Computed values

crystal; space group; system; functional; remark; result; experiment
CsKSb3; Fmmm; -; GGA-PBEsol; -; lowest optical phonon at the zone centre (negative if imaginary) 30.58 cm⁻¹; -
PdMn; P4/mmm, tetragonal; under 12 GPa; WC; not the ground state; "mean Fermi velocity 5.584 10⁵ m/s; spin polarisation near the Fermi level -43.39 %; largest spin moment on one atom 3.767 μB"; PdMn (CuAuI type, P4/mmm) at ambient pressure: ordered moment = 4.4 μB (for Mn, 298 K, neutron diffraction)
K2BaSnI6; R3; -; PET-OMat-S+D3(BJ) (machine-learned potential); -; volume 47.5 Å³/atom; -
TaNb2WC4; R3m; R3m order with 20% unlike pairs; PBEsol+DMFT; -; "largest lasting moment of a d shell in the paramagnet 0.086 μB; largest instantaneous moment of a d shell 1.658 μB; mass enhancement of the quasiparticles 1.030"; -
Al2Mn; P4/mmm, tetragonal; -; PBEsol+DMFT; -; "largest lasting moment of a d shell in the paramagnet 1.287 μB; largest instantaneous moment of a d shell 2.269 μB; mass enhancement of the quasiparticles 2.827"; -
Li2TlAsS4; I-42m; +1.5% biaxial strain in the (100) plane, other dimensions held; DD-r2SCANH; -; computed band gap 2.86 eV; -
AlHg2NaS4; I-42m, tetragonal; -; M06-SX; -; computed smallest direct gap 2.299 eV; -
BaRh2Sn; P63/mmc; -; GGA-PBEsol; -; computed band gap 0.00 eV; -
Cs2SnF6; Fm-3m; -; PET-MAD-S 1.6+D3(BJ) (machine-learned potential); -; bulk modulus 19 GPa; -
PtCo2V; P4/mmm, tetragonal; -; r²SCAN; doubtful; "elastic constant C12 144.4 GPa; elastic constant C13 133.9 GPa; elastic constant C33 267.5 GPa; elastic constant C44 169.5 GPa; largest spin moment on one atom 1.660 μB; Poisson's ratio (Hill average) 0.226"; -
caesium auride; Pm-3m, cubic; -; PBE0@PBE; -; computed smallest direct gap 2.194 eV; -
Al2Au5Ca2; P4/mmm, tetragonal; biaxial ε_∥ = -0.5%, (100) plane; SG4; -; "energy relative to the unstrained cell 0.265 meV/atom; mean in-plane stress, positive in tension -0.554 GPa"; -
NiLiRb2F6; Fm-3m, cubic; without spin polarization; GGA-PBEsol; -; energy relative to the ferromagnetic start 217.6 meV per Ni atom; -
VBiAs2; R3m, rhombohedral; -; LDA; -; "density of states within about 0.2 eV of the Fermi level 0.964 states/eV per atom; mean Fermi velocity 3.426 10⁵ m/s"; -
Pb6SSeTe4; Cm; -3% biaxial strain in the (100) plane; GFN1-xTB (tight binding); -; volume 28.0 Å³/atom; -
Pd3Au4FeMn; P-1, triclinic; P-1 ordered phase, 67% dissimilar pairs; r²SCAN; -; net magnetic moment 0.91 μB/atom; -
SnFeSm; P4/nmm, tetragonal; -; PBEsol+DMFT; -; "largest lasting moment of a d shell in the paramagnet 1.974 μB; largest instantaneous moment of a d shell 2.424 μB; mass enhancement of the quasiparticles 3.511"; -
Bi3FeO7; C2221, orthorhombic; -; MACE-MPA-0 (machine-learned potential); "not the ground state; without LO-TO splitting"; highest zone-center phonon frequency 471 cm-1; -
C10H6O6; C2/c, monoclinic; under 0.5 GPa; rVV10; -; lowest optical phonon at the zone centre (negative if imaginary) 57.89 cm⁻¹; -
IrFeCaGe2; I-4m2, tetragonal; biaxial ε_∥ = +0.75%, (100) plane; HISS; -; "density of states within about 0.2 eV of the Fermi level 0.268 states/eV per atom; spin polarisation near the Fermi level 25.64 %; largest spin moment on one atom 3.271 μB"; -
Hf4BC3; Pm-3m, cubic; +2.4% uniaxial strain parallel to [111]; GGA-PBEsol; -; "density of states within about 0.2 eV of the Fermi level 0.265 states/eV per atom; energy relative to the unstrained cell 7.922 meV/atom; uniaxial stress, positive in tension 8.578 GPa"; -
sodium metagallate; P63/mmc, hexagonal; -; PET-MAD-S 1.6 (machine-learned potential); -; volume 12.3 Å³/atom; NaGaO2 (Pna21): volume = 13.12 Å³/atom (diffraction)
C18H12; C2/c, monoclinic; -; HISS; -; mean electron effective mass 1.16 m_e; -
PbLa2Se3; P-3m1; -; HSE; doubtful: it includes the strain energy of another functional's geometry; formation energy -1.64 eV/atom; -